In2Zr3Te6 (#12), temperature: 300, mass of: In, mass: 12.0 by Boltzmann equation in r2SCAN, with In's mass set to 12 (remark: without scattering by electrons; metallic, and in good metals electrons carry most of the heat; the lattice part leaves out scattering by electrons, so may be too high) → mean lattice thermal conductivity at 300 K by the Boltzmann equation in r2SCAN, with one element's mass changed 0.95 W/(m K), lattice thermal conductivity in its best direction at 300 K by the Boltzmann equation in r2SCAN, with one element's mass changed 1.22 W/(m K), lattice thermal conductivity in its worst direction at 300 K by the Boltzmann equation in r2SCAN, with one element's mass changed 0.52 W/(m K), ratio of the best direction's lattice thermal conductivity to the worst's at 300 K by the Boltzmann equation in r2SCAN, with one element's mass changed 2.37, mean lattice thermal conductivity with one isotope of each element at 300 K by the Boltzmann equation in r2SCAN, with one element's mass changed 0.95 W/(m K), lattice thermal conductivity along a at 300 K by the Boltzmann equation in r2SCAN, with one element's mass changed 1.22 W/(m K)
LiFeMoO4Cl (P21/m) by r2SCAN+U → net magnetic moment 0.00 μB per atom
Rb2LiScF6 (Fm-3m) by r2SCAN meta-GGA → formation energy -3.61 eV per atom
wurtzite HgSe (P63mc) by r2SCAN meta-GGA → volume 29.6 Å³ per atom [experiment: HgSe (F-43m): volume = 27.98 Å³/atom (diffraction)]
Zr4TlC3 (#166), (0001) surface by r2SCAN meta-GGA → surface energy 1.65 J/m²
luzonite-type InGa3N4 by r2SCAN meta-GGA → calculated band gap 1.37 eV [experiment: InGa3N4 (alloy, P63mc): band gap = 2.55 eV (film, 105 nm, 295 K, optical transmission)]
Cs6KPt (#15) by r2SCAN meta-GGA → shear modulus 1 GPa, Young's modulus 2 GPa
Ga3SiCN3 (#31) by r2SCAN meta-GGA → density 5.47 g/cm³, energy above competing phases 70 meV/atom, cohesive energy 4.97 eV/atom